DFT results

Within HSE06@PBE, MgSnO3 (I4/mcm, No. 140) is found to have a calculated direct band gap of 3.192 eV.

Tl3TaSe4 (I-43m, No. 217) was studied in GW (G0W0 from PBEsol), where its calculated direct band gap equals 2.945 eV.

InGa2Al3N6 (P3m1) (-1.6% biaxial strain in the (10-10) plane) was studied in r2SCAN meta-GGA, where its calculated direct band gap equals 1.817 eV.

zinc-blende GaAs (F-43m) was studied in GW (G0W0 from PBE), where its calculated direct band gap equals 0.619 eV. As measured, GaAs (F-43m) has a band gap of 1.43 eV (zincblende).

Within HSE06@PBE, Al3P2As (P3m1, No. 156) (+1% uniaxial strain along [0001]) is found to have a calculated direct band gap of 3.257 eV.

Within HSEsol, KBa4Sb3O (I4/mcm, No. 140) is found to have a calculated direct band gap of 1.649 eV.

Within HSE06 hybrid DFT, HgS (P3221, No. 154) is found to have a calculated direct band gap of 2.830 eV. Experimentally, it has a band gap of 2.1 eV (cinnabar (alpha), direct).

Within GW (G0W0 from PBEsol), BAl2N3 (P3m1, No. 156) is found to have a calculated direct band gap of 5.588 eV.

Within DFT (PBEsol), Al8P7As (Cm) (-1% biaxial strain in the (010) plane) is found to have a calculated direct band gap of 0.578 eV.

Within DFT (PBE), FeSi-type RuSi (P213, No. 198) is found to have a calculated direct band gap of 0.312 eV. Experimentally, RuSi (P213) has a band gap of 0.26 eV (electrical transport).

Within B3LYP, rutile GeO2 (P42/mnm, No. 136) is found to have a calculated direct band gap of 3.707 eV. Experimentally, GeO2 (P42/mnm) has a band gap of 4.68 eV (rutile, 10 K, optical absorption).

Within HSE06@PBE, cubic Na3SbS4 (+4.5% shear strain between [001] and [110]) is found to have a calculated direct band gap of 2.965 eV.

Within HSE06@PBE, BiTaO4 (Cmmm, No. 65) is found to have a calculated direct band gap of 3.200 eV. Experiment gives BiTaO4 (P-1) a band gap of 2.77 eV (powder, UV-visible diffuse reflectance).

Within DFT (PBE), lithium formate monohydrate (LiCH3O3) is found to have a calculated direct band gap of 5.333 eV.

Ga2Al3P3As2 (Cm) (-1.5% biaxial strain in the (100) plane) was studied in PBE0@PBE, where its calculated direct band gap equals 3.084 eV.

Sn2Si3 (Cm) was studied in PBE0@PBE, where its calculated direct band gap equals 1.503 eV.

Within HSEsol, Y3Sc2InN6 (P2/m, No. 10) (-0.75% uniaxial strain along [100]) is found to have a calculated direct band gap of 1.460 eV.

Within DFT (PBEsol), SiO2 (I41/amd, No. 141) is found to have a calculated direct band gap of 6.743 eV. Experiment gives SiO2 (P42/mnm) an optical gap of 8.75 eV (single crystal, 290 K, optical absorption threshold).

An ultrathin sheet of Ga3P3H2 was studied in DFT (PBEsol), where its calculated direct band gap equals 1.333 eV.

Within HSE06 hybrid DFT, anatase TiO2 (I41/amd, No. 141) (+3% biaxial strain in the (001) plane) is found to have a calculated direct band gap of 3.845 eV. Experimentally, unstrained TiO2 (anatase, I41/amd) has a smallest direct gap of 3.98 eV (experiment quoted from earlier work).

Zr3Ni3Sb4 (I-43d, No. 220) (at 7.5 GPa) was studied in r2SCAN meta-GGA, where its calculated direct band gap equals 0.825 eV.

Within HSE03, Sc4YBN6 (P3m1) is found to have a calculated direct band gap of 2.371 eV.

Within r2SCAN meta-GGA, a sheet of Zr2P2ClBr is found to have a calculated direct band gap of 1.007 eV.

Within r2SCAN meta-GGA, Sr4AlTaO8 (C2/m, No. 12) is found to have a calculated direct band gap of 3.646 eV.

Within HSE06 hybrid DFT, BaAl2HfO6 (P4/mmm) is found to have a calculated direct band gap of 3.989 eV.

Within DFT-LDA, SnPbSeTe (R3m, No. 160) is found to have a calculated direct band gap of 0.200 eV.

Within GW (G0W0 from PBE), KLaTi2O6 (P4/mmm, No. 123) is found to have a calculated direct band gap of 3.613 eV.

AlB3N4 (Imm2) was studied in GLLB-SC, where its calculated direct band gap equals 5.517 eV.

Lu2Si2O7 (Fd-3m, No. 227) (-1% uniaxial strain along [110]) was studied in HSE06@PBE, where its calculated direct band gap equals 7.371 eV. When unstrained Lu2Si2O7 (C2/m) is measured, the optical gap is 7.15 eV (10 K, exciton peak in synchrotron VUV luminescence excitation).

Within DFT (PBE), ordered Si0.5Ge0.5 (Cm, No. 8) is found to have a calculated direct band gap of 0.553 eV.

rock-salt MgSe (-0.75% uniaxial strain along [110]) was studied in HSE06@PBE, where its calculated direct band gap equals 3.363 eV. Experiment gives unstrained MgSe (zinc blende, F-43m) a band gap of 4.05 eV (300 K).

cubic BaZrO3 (Pm-3m, No. 221) (+2.25% uniaxial strain along [001], other dimensions held) was studied in DFT (PBEsol), where its calculated direct band gap equals 3.215 eV. As measured, unstrained BaZrO3 (cubic perovskite, Pm-3m) has a smallest direct gap of 5.3 eV (Γ-Γ).